Q: What does DFT (PBEsol) give for RhCoHgAl (F-43m)?
A: The incompressibility is 183 GPa.

Q: What does DFT (PBEsol) give for HfZrMo$_4$O$_{16}$ (Pm) ((001) plane strained biaxially by -0.8%)?
A: The strain-induced change in total energy is 1.140 meV/atom and the average of the two in-plane principal stresses (tension taken as positive) is -0.973 GPa.

Task: estimate the hybrid DFT (HSE06) result for Y$_4$Li$_4$Se$_3$STe$_4$ (Pm).
Answer: calculated smallest valence-to-conduction band gap at the same k-point 2.577 eV and directional harmonic mean hole mass ⟨1/m$_h$*⟩⁻¹ 0.508 m₀

Task: estimate the TASK result for Co$_6$PtGe$_4$ (P3m1) (ε$_{biax}$ = +3% in the (0001) plane, all other strains zero).
Answer: net magnetization 0.73 Bohr magnetons per atom

Q: What does MS-PBEl give for Ti2NbSiGe5 (C2) (at 4 GPa)?
A: The electronic DOS in a window of about ±0.2 eV centered on the Fermi energy is 0.314 states/eV per atom.

Task: estimate the DFT (r2SCAN) result for Sr5Bi2OSe (P4/mmm).
Answer: C$_{33}$ 80.87 GPa, C$_{44}$ 23.37 GPa, Poisson's ratio from the Hill-averaged bulk and shear moduli 0.226, longitudinal sound velocity v$_l$ (polycrystalline) 3.789 km s⁻¹, speed of sound (shear waves, polycrystal) 2.255 km s⁻¹ and elastic Debye temperature θ$_D$ 233.6 K

Task: estimate the DFT (PBEsol) result for YHfNO$_2$ (I2$_1$2$_1$2$_1$) (under an applied pressure of 10 GPa).
Answer: atomic volume 12.2 Å³/atom

Task: estimate the GFN1-xTB (tight binding) result for In$_5$PAs$_3$Sb (Imm2) (remark: without LO-TO splitting).
Answer: highest-frequency Γ mode without LO–TO splitting 325 cm^-1

Task: estimate the DFT (PBEsol) result for LiAgPb$_2$Cl$_6$ (R3).
Answer: lattice parameter a 6.992 Å, unit-cell parameter c 18.09 Å, crystallographic density D$_x$ 4.827 g/cm^3 and average distance from each atom to its closest neighbor 2.624 Å

Task: estimate the DFT (r2SCAN) result for La$_2$MoO$_6$ (I$\bar{4}$2m) (under an applied pressure of 12 GPa).
Answer: lattice parameter a 4.106 Å, unit-cell parameter c 16.08 Å, crystallographic density D$_x$ 5.754 g/cm^3, average distance from each atom to its closest neighbor 2.018 Å, minimum distance from O to its nearest neighbors 1.752 Å and longest O bond length in the first coordination shell 2.351 Å
When La2MoO6 (I-42m) at ambient pressure is measured, a = 4.089, c = 15.99 Å (diffraction).

Q: What does DFT (PBEsol) give for Pd2Fe3Ni2 (R3m)?
A: The calculated band gap is 0.00 eV.

Q: What does DFT (PBEsol) give for Ti$_4$CoCu (P4/mmm) ((110) plane strained biaxially by +1%)?
A: The atomic volume is 14.4 Å³/atom.

Task: estimate the hybrid DFT (HSE06) result for Hf$_2$Si (I4/mcm).
Answer: atomic volume 18.4 Å³/atom

Task: estimate the WC result for LuGeSi (Cmcm).
Answer: atomic volume 18.8 Å³/atom

Task: estimate the PET-OMAD-S (machine-learned potential) result for LuZrInAl (P4mm).
Answer: C$_{44}$ 65.05 GPa, Poisson's ratio from the Hill-averaged bulk and shear moduli 0.271, longitudinal sound velocity v$_l$ (polycrystalline) 4.212 km s⁻¹, speed of sound (shear waves, polycrystal) 2.361 km s⁻¹ and elastic Debye temperature θ$_D$ 282.8 K

Task: estimate the hybrid DFT (HSE06) result for BaLuP$_2$O$_8$ (P$\bar{3}$m1).
Answer: atomic volume 15.9 Å³/atom